crystal  space group  system  theory  result  measured
Ta8SiC3  P-3m1  -  SevenNet-l3i5 (machine-learned potential)  atomic volume 15.0 A^3/atom  -
orthorhombic Ba4ZnCd  Cmmm  biaxial ε∥ = -4.5%, (001) plane  vdW-DF3-opt1  density of states within about 0.2 eV of the Fermi energy 1.063 states/eV per atom; energy relative to the unstrained structure 19.98 meV per atom; average of the two in-plane principal stresses (tension taken as positive) -1.851 GPa  -
D03 Fe3Ge  -  -  WC  total magnetic moment per atom 1.39 Bohr magnetons per atom  saturation moment per atom = 1.323 μB (saturation magnetisation)
tetragonal RhNi3  I4/mmm  -  r²SCAN  density of states within about 0.2 eV of the Fermi energy 1.043 states/eV per atom; Fermi velocity averaged over the Fermi surface 3.042 10⁵ m/s; spin polarization near the Fermi level -66.13 %; maximum local spin moment 0.876 Bohr magnetons  -